Calculated properties

1. tetragonal potassium aluminum tantalum telluride KAlTa4Te4 [P4/m]: r2SCAN+rVV10 volume 37.5 Å^3/atom
2. orthorhombic zirconia (ZrO2) [Pca21]: r²SCAN volume 11.4 Å^3/atom [measured: volume 11.28 Å³/atom (diffraction)]
3. Mg4Pd5Sb4 [P-43m]: r2SCAN+rVV10 volume 19.5 Å^3/atom
4. trigonal manganese iron silicide Mn2Fe7Si3 [P3m1]: r²SCAN volume 11.2 Å^3/atom
5. tetragonal ordered BaHf0.5Zr0.5N2 [I-4]: r²SCAN volume 19.3 Å^3/atom
6. monoclinic Ag24As7PS32 [Cm]: r2SCANh volume 22.5 Å^3/atom
7. rhombohedral intermetallic IrCu [R-3m]: r²SCAN volume 13.1 Å^3/atom
8. orthorhombic zirconium manganese silicide ZrMnSi [Pnma]: r²SCAN volume 16.2 Å^3/atom
9. orthorhombic ordered Mg0.75Zn0.25Te [Pmn21]: HSE06 volume 32.6 Å^3/atom
10. rhombohedral LaBi7Fe6(BO3)14 [R-3]: HSE06 volume 11.1 Å^3/atom
11. tetragonal MoGeSi [I4mm]: r²SCAN volume 14.2 Å^3/atom
12. Cs2NaTaTe4 [P-1]: r2SCAN+rVV10 volume 43.0 Å^3/atom
13. triclinic bismuth tantalum oxide BiTaO5 [P-1]: r²SCAN volume 12.7 Å^3/atom
14. hexagonal cadmium telluride (CdTe) [P6422]: r2SCAN+rVV10 volume 30.8 Å^3/atom [measured: CdTe (F-43m): volume 34.01 Å³/atom (diffraction)]
15. tetragonal scandium zirconium arsenide ScZr2As3 [P4/nmm]: r²SCAN volume 20.4 Å^3/atom
16. monoclinic magnesium gallium fluoride MgGaF5 [C2/c]: r²SCAN volume 11.8 Å^3/atom
17. Nb2Be17 [P63/mmc]: r²SCAN volume 8.9 Å^3/atom
18. Fe2AlB2 [Cmmm], no spin: r²SCAN volume 8.8 Å^3/atom [measured: Fe2AlB2 (Cmmm): volume 9.28 Å³/atom (diffraction)]
19. rhombohedral scandium hafnium carbide Sc3Hf7C9 [R-3m]: r²SCAN volume 13.2 Å^3/atom
20. triclinic silver aluminum tin telluride AgAl27Sn14Te14 [P1]: HSEsol volume 29.4 Å^3/atom
21. tetragonal bismuth iron fluoride BiFeF4 [P4/nnc]: r²SCAN volume 17.6 Å^3/atom
22. monoclinic SrFeIr3In2Ge4 [Cm]: r²SCAN volume 18.9 Å^3/atom
23. orthorhombic scandium copper zinc nitride Sc3CuZn2N [Imma]: r²SCAN volume 15.1 Å^3/atom
24. orthorhombic nickel digermanide (NiGe2) [Cmcm]: r²SCAN volume 17.8 Å^3/atom